Calculated properties

The (11-20) facet of MoHfN2 in P-6m2, no. 187 (5.9 Å film) was studied in vdW-DF-C09 (remark: doubtful: it includes the strain energy of another functional's geometry), where its γ_surf equals 2.2 J/m².
The (10-10) surface of GaSe in P63/mmc (6.5 Å film) was studied in PBE, where its avg. NN distance rNN equals 2.692 Å, its height difference between the highest and lowest nuclei in the film equals 5.221 Å and its separation of the closest pair of atoms equals 2.681 Å.
Within PBEsol, CdSr3Ge4Si in Cm, no. 8 is found to have a unit-cell edge length a of 12.16 Å, a length of lattice vector b of 4.278 Å, a unit cell dimension c of 8.892 Å, a density of 5.262 g/cm3, an avg. NN distance rNN of 2.766 Å and a conventional-cell β of 108.8 degrees.
Within PBE+D3, Zn6Te3S2Se in P-4m2, no. 115 (remark: doubtful: it includes the strain energy of another functional's geometry) is found to have a ΔHf of -0.6 eV per atom.
Within PBE, a neutral Ti vacancy (site 1 of 2) in HfZrTi2O8 in I-4 (24-atom cell) is found to have a cell spin magnetic moment of 4 Bohr magnetons and a largest on-site spin moment of 0.573 Bohr magnetons.
A neutral Te-on-Se antisite (next to 3 Ti) in HfTiSe2Te2 in P3m1 (24-atom cell) was studied in r2SCAN+D3(BJ), where its average DOS within approximately ±0.4 eV of the Fermi level equals 0.244 states/eV per atom.
Cs2PbCdBr5Cl in P4/mmm was studied in PBE, where its ΔHf equals -1.4 eV per atom.
The (11-20) facet of wurtzite aluminum phosphide in P63mc, no. 186 (9.7 Å film) was studied in PBEsol, where its CBM depth below vacuum equals 4.0 eV.
Within r2SCAN, Pt2Rb3CsCl12 in P-4m2, no. 115 is found to have a volume of 28 Å3/atom.
Within HSEsol, a neutral Ga vacancy in zinc-blende GaSb in F-43m (32-atom cell) is found to have a cell spin magnetic moment of 3 Bohr magnetons and a largest on-site spin moment of 0.198 Bohr magnetons.
Neutral As on the Sb site (site 1 of 2) in In5As3Sb2 in Cm, no. 8 (30-atom cell, from the pure elements) was studied in PBE (remark: doubtful: it includes the strain energy of another functional's geometry), where its energy of formation equals -0.5 eV.
Within PET-OMat-S (machine-learned potential), a neutral B vacancy in MgBC in P-6m2 (36-atom cell, from the pure elements) is found to have an energy of formation of 1.6 eV.
TiHfSrBaO6 in Pmmm, no. 47 was studied in r2SCAN, where its average electron effective mass equals 0.71 m_e.
The (10-10) facet of PdTiGe in P-62m, no. 189 (9.6 Å film) was studied in PBE, where its average DOS within approximately ±0.2 eV of the Fermi level equals 0.908 states/eV per atom.
Within SCAN, the (10-11) facet of As3P in R-3m, no. 166 (10.8 Å film) (remark: doubtful: it includes the strain energy of another functional's geometry) is found to have a γ_surf of 0.3 J/m².
AlGa3As3Sb in Pmm2, no. 25 was studied in GFN1-xTB (tight binding), where its volume equals 25 Å3/atom.
CsRbAgSbCl6 in F-43m was studied in PBEsol, where its ΔHf equals -1.3 eV per atom.
The (100) facet of SnSiO4 in P-421m, no. 113 (8.9 Å film) was studied in LDA, where its CBM depth below vacuum equals 6.0 eV.
Within PBE+D3(BJ), the (100) facet of KCsH2F4 in I422, no. 97 (14.8 Å film) (remark: doubtful: the cells may differ in a second way, such as a distortion that only some of them made, so their differences needn't come from the stated change) is found to have a VBM depth below vacuum of 7.5 eV.
ZnMg4O5 in Immm, no. 71 was studied in RPBE, where its average electron effective mass equals 0.34 m_e.
Within LDA, PdK2Br3Cl in Amm2, no. 38 is found to have an average electron effective mass of 0.73 m_e.
SnTiSr2O6 in P4/mmm, no. 123 was studied in PBE, where its density equals 5.582 g/cm3, its avg. NN distance rNN equals 2.154 Å, its unit-cell edge length a equals 5.681 Å, its unit cell dimension c equals 4.035 Å and its mean interatomic distance between strontium and its 12 nearest neighbouring atoms equals 2.845 Å.
Within PBEsol, the (100) facet of niobium diphosphide in C2/m, no. 12 (7.7 Å film) (remark: doubtful) is found to have a work function φ of 3.8 eV.
Within LDA, the (110) facet of NiW in P4/mmm, no. 123 (9.3 Å film) is found to have a work function φ of 4.7 eV.
Cd3Mg3SeTe5 in P3m1, no. 156 was studied in r2SCAN, where its unit-cell edge length a equals 4.555 Å and its unit cell dimension c equals 22.27 Å.
Within LDA, the (0001) facet of trigonal tellurium (6.0 Å film) is found to have a γ_surf of 0.3 J/m².
Within r2SCAN, scheelite zirconium germanate is found to have a unit-cell edge length a of 4.879 Å, a unit cell dimension c of 10.59 Å, a density of 6.004 g/cm3, an avg. NN distance rNN of 1.837 Å and a separation of the closest pair of atoms of 1.775 Å. Measurements on it find a = 4.866, c = 10.55 Å (diffraction).
The (001) surface of Ti3CN2 in Immm (13.5 Å film) was studied in PBE, where its work function φ equals 2.9 eV.
beryllium in P63/mmc, no. 194 was studied in r2SCAN, where its volume equals 8 Å3/atom. Experimentally, Be (P63/mmc) has a volume of 8.11 Å³/atom (diffraction).
Ga2NP in R3m, no. 160 was studied in SevenNet-l3i5 (machine-learned potential), where its volume equals 16 Å3/atom.
Within PBEsol, the neutral Al vacancy in AlBSb2 in R3m, no. 160 (28-atom cell) is found to have an average DOS within approximately ±0.4 eV of the Fermi level of 0.189 states/eV per atom.
Within LDA, the (11-20) facet of LaSrGe4 in P6/mmm, no. 191 (6.6 Å film) is found to have a γ_surf of 0.7 J/m².